{"compound": "Tm₂V₂O₇", "space_group": "P2₁", "method": "r²SCAN+U", "modulus of rigidity (G) [GPa]": 86, "Young's modulus [GPa]": 224}
{"compound": "Mg₃Ti₄GeO₁₂", "space_group": "R-3", "method": "r2SCAN meta-GGA", "modulus of rigidity (G) [GPa]": 35, "Young's modulus [GPa]": 87}
{"compound": "V₃O₄", "space_group": "I4₁md", "method": "r²SCAN+U", "modulus of rigidity (G) [GPa]": 62, "Young's modulus [GPa]": 167}
{"compound": "InAlO3", "space_group": "P63/mmc", "method": "r2SCAN meta-GGA", "modulus of rigidity (G) [GPa]": 99, "Young's modulus [GPa]": 256}
{"compound": "LiB₂₈N₂₈", "space_group": "P2/m", "method": "r²SCAN+rVV10", "heat of formation [eV per atom]": -1.36}
{"compound": "CaTa2O6", "space_group": "Pnma", "method": "r2SCAN meta-GGA", "heat of formation [eV per atom]": -3.29}
{"compound": "Ti2TaIn2C2", "space_group": "R-3m", "method": "GGA-PBEsol", "mean atomic volume [Å3/atom]": 14.9}
{"compound": "ZrTa₂S₇", "space_group": "P2₁/m", "method": "r²SCAN+rVV10", "mean atomic volume [Å3/atom]": 20.6}
{"compound": "Ta3S4", "space_group": "P63/m", "method": "r2SCAN meta-GGA", "mean atomic volume [Å3/atom]": 19.2}
{"compound": "lead monoxide", "space_group": "Aem2", "measured": "PbO (phase not stated): cohesive energy 661.5 kJ/mol, or 3.428 eV per atom (298.15 K, atomisation enthalpy at 298 K); PbO (α, P4/nmm): density 9.13 g/cm³", "method": "r²SCAN+rVV10", "mass per unit volume [g cm⁻³]": 9.77, "formation energy ΔEcp relative to the most competing phases [meV/atom]": 24, "cohesive energy per atom [eV per atom]": 4.22}
{"compound": "CaMgAlPN₄", "space_group": "Pc", "method": "r2SCAN meta-GGA", "magnetization M [μB/atom]": 0.00}
{"compound": "Co2MoAl", "space_group": "Fm-3m", "method": "r2SCAN meta-GGA", "heat of formation [eV per atom]": -0.23}
{"compound": "BaPaTaO6", "space_group": "P312", "method": "r2SCAN meta-GGA", "mass per unit volume [g cm⁻³]": 6.93, "formation energy ΔEcp relative to the most competing phases [meV/atom]": 59, "cohesive energy per atom [eV per atom]": 7.19}
{"compound": "La2Se3", "space_group": "Pnma", "measured": "La2Se3 (I-43d): formation enthalpy -933.5 kJ/mol", "method": "HSE06 hybrid DFT", "heat of formation [eV per atom]": -2.29}
{"compound": "Fe7Co8Te2", "space_group": "P4mm", "method": "r2SCAN meta-GGA", "mass per unit volume [g cm⁻³]": 8.02, "formation energy ΔEcp relative to the most competing phases [meV/atom]": 87, "cohesive energy per atom [eV per atom]": 4.54, "DOS at the Fermi level [per eV per atom]": 0.39}
{"compound": "Mg₇TiO₉", "space_group": "I4/mcm", "method": "HSE06 hybrid DFT", "calculated energy band gap [eV]": 5.33}
{"compound": "CsNb₃O₆", "space_group": "R-3", "method": "Slack's formula on r²SCAN+rVV10's elastic constants", "lattice thermal conductivity estimated with the Slack equation at 300 K [W m-1 K-1]": 1.5}
{"compound": "SrAl2ThO6", "space_group": "I4/mmm", "method": "r2SCAN meta-GGA", "remark": "without LO-TO splitting", "highest Γ-point phonon frequency [1/cm]": 736}
{"compound": "(100)-oriented MnIr₃Ga₂ surface", "space_group": "Immm", "method": "r2SCAN meta-GGA", "surface energy γ [J m⁻²]": 1.89}
{"compound": "thortveitite-type Mg2As2O7", "space_group": "C2/m", "measured": "highest zone-centre phonon 1006 cm⁻¹ (powder, highest infrared absorption maximum)", "method": "r²SCAN, harmonic", "r2SCAN wavenumber of the lowest Γ-point optical phonon (negative when imaginary) [1/cm]": -83, "r2SCAN wavenumber of the highest optical mode at Γ excluding the non-analytical term [1/cm]": 1006, "lowest phonon frequency at cell-doubling wave vectors from r2SCAN (negative values denote imaginary modes) [1/cm]": -74, "phonon ω_min (r2SCAN, negative if imaginary, else 0) [1/cm]": -83, "maximum phonon frequency (r2SCAN) [1/cm]": 1079}
{"compound": "W₂NiRu", "space_group": "P4/mmm", "system": "neutral Ni vacancy defect (VNi), Ni-rich", "method": "r2SCAN meta-GGA", "ΔEf [eV]": 3.19}
{"compound": "Be₂BPN₄", "space_group": "P2₁/c", "method": "r2SCAN meta-GGA", "incompressibility [GPa]": 257}
{"compound": "Ti₇Al₃B₂₀", "space_group": "P6/mmm", "method": "r2SCAN meta-GGA", "heat of formation [eV per atom]": -0.76}
{"compound": "Cd5Al6O14", "space_group": "Cmc21", "method": "r2SCAN meta-GGA", "heat of formation [eV per atom]": -2.44}
{"compound": "Nb₆I₁₃F", "space_group": "Aea2", "method": "r²SCANh", "mean atomic volume [Å3/atom]": 37.1}
{"compound": "Sn₂Ta₂O₇", "space_group": "P1", "method": "r²SCAN+rVV10", "magnetization M [μB/atom]": 0.00}
{"compound": "MgCdZn₂S₄", "space_group": "P-4m2", "method": "HSE06 hybrid DFT", "calculated Eg (direct) [eV]": 3.07, "calculated E_gap with SO coupling [eV]": 3.05}
{"compound": "NiS₂O₇", "space_group": "P2₁", "method": "r²SCAN+U", "mass per unit volume [g cm⁻³]": 3.02, "formation energy ΔEcp relative to the most competing phases [meV/atom]": -46}
{"compound": "Ba₁₆AcSn₁₅O₄₇F", "space_group": "P1", "method": "B3LYP", "magnetization M [μB/atom]": 0.00}
{"compound": "Sn₄B₂O₁₁", "space_group": "P2", "method": "r2SCAN meta-GGA", "modulus of rigidity (G) [GPa]": 67, "Young's modulus [GPa]": 177}
{"compound": "Na₂Hf₆N₇", "space_group": "R-3m", "method": "r²SCAN+rVV10", "mass per unit volume [g cm⁻³]": 10.23, "formation energy ΔEcp relative to the most competing phases [meV/atom]": 126, "cohesive energy per atom [eV per atom]": 6.70, "DOS at the Fermi level [per eV per atom]": 0.17}
{"compound": "Hf2AsN2", "space_group": "P-3m1", "system": "(01-13) surface", "method": "r2SCAN meta-GGA", "surface energy γ [J m⁻²]": 1.00}